At the PBEsol level, the (0 0 1) surface of SnOS (P2_13) (5.7 Å thick film) shows a valence band maximum below the vacuum level of 6.01 eV.

At the PBEsol level, bct Sn (I4/mmm) shows a near-Fermi-level density of states (DOS, window half-width ≈ 0.4 eV) of 0.540 states/eV per atom.

According to vdW-DF-C09, ordered In0.5Al0.5Te (P-6m2) has a highest phonon frequency at q = 0 for the cell used in the calculation of 431.9 1/cm.

According to PBE, CuO (P4_2/mmc) has an a-axis length of 2.958 angstrom, a lattice parameter c of 5.178 angstrom, a ρ_calc of 5.829 g cm⁻³, a mean nearest-neighbour distance of 1.966 angstrom and a min. internuclear distance of 1.966 angstrom. As measured, CuO (tenorite, C2/c) has a density of 6.5 g/cm³.

According to LDA, the (001) surface of WMoC (P21/c) (6.0 Å film) (remark: doubtful: it includes the strain energy of another functional's geometry) has a γ_surf of 3.78 J m-2.

At the r²SCAN level, HfTi2Ta3N6 (Pmm2) shows a formation energy per atom of -1.47 eV atom⁻¹.

According to rev-vdW-DF2, the (11-20) surface of ordered Si0.5Ge0.5 (P3m1) (d_slab = 7.9 Å, hydrogen termination) has an electron affinity χ of 3.44 eV.

At the PBE0@PBE level, a 2D slab of 2H-SnS2 (P-3m1) (5-layer-thick film) shows a calculated E_g (direct) of 3.165 eV. In the lab, bulk SnS2 (P-3m1) shows a smallest direct gap of 2.88 eV (optical measurement).

According to PBE+SOC, a 2D slab of ordered Zr0.5Ti0.5Se2 (P2/m) (3-layer-thick film) has a workfunction of 5.37 eV.

At the B3LYP level, Sn-site In in 4H-SnSe2 (P6_3mc) (1-in-8 doping, with -3% equibiaxial strain parallel to (0001)) shows a calculated widest DOS gap near the Fermi level E_F of 0.358 eV, a calculated energy gap between occupied and unoccupied states of 0.000 eV, a net magnetic moment of the simulation cell (spin only) of 1 μ_B and a largest atomic spin magnetic moment of 0.109 μ_B. In experiments on undoped SnSe2 (1T layered hexagonal (trigonal), P-3m1), the band gap is 1.0 eV (optical absorption).

At the r²SCAN level, Ge-site P (site 1 of 3) in SnSi5C3Ge3 (P1) (1 in every 6 substituted) shows an a-axis length of 3.543 angstrom, a b-axis length of 6.183 angstrom, a lattice parameter c of 9.452 angstrom, a mean dopant-site bond length (CN = 4) of 2.289 angstrom and a volumetric strain based on volume per atom of -1.434 %.

According to PBEsol, Cu2InGaO4 (P-3m1) (remark: doubtful) has an ε_s of 10.0.

According to MACE-MPA-0+D3(BJ) (machine-learned potential), ZrGeO4 (I-4m2) has an average volume per atom of 12.8 Å³/atom. As measured, ZrGeO4 (I41/a) has a volume of 10.41 Å³/atom (diffraction).

At the PBEsol level, YScN2 (C2/m) shows an a-axis length of 10.95 angstrom, a b-axis length of 3.303 angstrom and a lattice parameter c of 5.739 angstrom.

According to PBEsol, Al (Fm-3m) has an average volume per atom of 16.2 Å³/atom. In the lab, it shows a volume of 16.41 Å³/atom (diffraction).

At the LDA level, the (1 0 0) surface of Si2CGe (Pmn2_1) (5.0 Å thick film) shows a workfunction of 5.04 eV.

At the PBE+rVV10L level, the (010) surface of RbYCdAs2 (Cmc21) (15.0 Å film) shows a valence band maximum below the vacuum level of 3.51 eV.

According to r2SCANh, a neutral Si-on-Sn antisite in SnSi5C6 (P3m1) (48-atom cell) has a calculated widest DOS gap near the Fermi level E_F of 2.119 eV and a calculated energy gap between occupied and unoccupied states of 2.119 eV.

At the MACE-MPA-0 (machine-learned potential) level, a neutral native Ta interstitial in TaNbSi2C4 (P3m1) (32-atom cell, chemical potentials of the pure elements) shows a defect formation energy of 2.30 eV.

At the rev-vdW-DF2 level, Mo-site Fe in 3R-MoTe2 (14.3% Fe substitution) shows a net magnetic moment of the simulation cell (spin only) of 2 μ_B and a largest atomic spin magnetic moment of 1.730 μ_B.

According to RPBE, Bi substituting for Ge in GeSi5 (P-3m1) (1 in 8) (remark: doubtful: it includes the strain energy of another functional's geometry) has an energy of substitution of 1.66 eV.

At the MS2 level, Cs2Pt3Se4 (Fmmm) (remark: doubtful: it includes the strain energy of another functional's geometry) shows a formation energy per atom of -0.69 eV atom⁻¹.

According to r2SCAN+D3(BJ), TiBr2Cl2 (C2) has an effective mass of electrons of 4.42 m_e.

At the PBEsol level, the (11-20) surface of InGaNAs (P3m1) (3.8 Å thick film) shows a mean nearest-neighbour distance of 2.030 angstrom, a vertical distance between the film's topmost and bottommost nuclei of 2.968 angstrom and a min. internuclear distance of 1.834 angstrom.